Mo6NbTi [P4/mmm] | MACE-MPA-0 (machine-learned potential) | bulk modulus B: 266 GPa
Ti3Br2Cl4 [P3m1], using the Zr3Br2Cl4 cell parameters | r2SCAN+D3(BJ) | computed energy band gap: 0.39 eV
TiRhP [Pnma] | LDA (remark: doubtful: it includes the strain energy of another functional's geometry) | formation enthalpy: -1.27 eV/atom
minium (lead tetroxide), (100) biaxial strain, ε = -2% | PBEsol | V/N: 18.4 A^3/atom; vs observed: unstrained Pb3O4 (P42/mbc): volume = 18.20 Å³/atom (293 K, diffraction)
Sn2Hg2SeTe3 [C2/m], using the Pb2Sn2SeTe3 cell parameters | PBEsol | mean density of states in a window of roughly ±0.2 eV centred on E_F: 0.389 states/eV per atom
La5AgS8 [I-4] | PBEsol | V/N: 22.5 A^3/atom
Hg3CoTi4 [P4/mmm] | HSE12 | V/N: 17.4 A^3/atom
Hf3Ge2 [P4/mbm], (001) biaxial strain, ε = -3.6% | PET-OMAD-S (machine-learned potential) | V/N: 17.8 A^3/atom
Pt3TiSiGe [P-6m2] | mBEEF (remark: doubtful: it includes the strain energy of another functional's geometry) | formation enthalpy: -0.41 eV/atom
Ta3WS7Te [Pm] | LDA | mean density of states in a window of roughly ±0.4 eV centred on E_F: 0.561 states/eV per atom
NbRbCl6 [C2/m] | r2SCAN (remark: doubtful) | orientationally averaged effective hole mass (harmonic average): 1.736 m_0
ZrRuCoGe [F-43m] | r2SCAN-L | total magnetic moment per atom: 0.25 μB per atom